Computed values

[RPBE] BaCrO4 (Pnma): volume = 17.1 Å³ per atom [measured: volume = 15.38 Å³/atom (diffraction)]